Calculated properties

| crystal | space group | system | method | remark | result | observed |
|---|---|---|---|---|---|---|
| Ga6AlP3As4 | Cm | neutral V_P defect (site 1 of 3), supercell size: 42 atoms, reference: pure elements | PET-OMat-S (machine-learned potential) | - | energy of formation 3.08 eV | - |
| Ti2MoC2Si | P6_3mc | neutral V_C defect (next to 6 Ti), supercell size: 48 atoms, reference: pure elements | LDA | doubtful: it includes the strain energy of another functional's geometry | energy of formation 2.16 eV | - |
| ZnS | P3m1 | As_Zn defect (site 1 of 8), 1 in every 24 substituted | HSE06 | - | calculated largest gap near EF 1.391 eV; net μ_spin per cell 1 μ_B; largest atomic spin magnetic moment 0.333 μ_B | undoped ZnS (sphalerite, F-43m): band gap 3.7 eV (0 K) |
| TiIr2Al | I4/mmm | Ru_Ir defect, 1 in every 16 substituted | r²SCAN | - | substitution energy E_sub 0.29 eV | - |
| BaInAs | Pnma | - | PBEsol | - | E_form -0.82 eV/atom | - |
| BaMg6Al2 | P4/mmm | - | HSE06 | - | elastic stiffness c33 51.24 GPa; elastic stiffness c44 37.19 GPa; polycrystalline Poisson's ratio ν (Hill average) 0.208 | - |
| Ca2PtZn3Ga4 | P-4m2 | Sr_Ca defect, 1 in every 8 substituted | PBEsol | doubtful | DOS near EF (about ±0.4 eV) 0.392 states/eV per atom | - |
| Ba2La2ZnW2O12 | R-3 | neutral V_La defect, 38-atom supercell | r²SCAN+D3(BJ) | - | calculated largest gap near EF 2.409 eV; calculated ε(lowest unoccupied) − ε(highest occupied) 0.289 eV | undoped Ba2La2ZnW2O12 (R-3): band gap 3.75 eV (powder, diffuse reflectance) |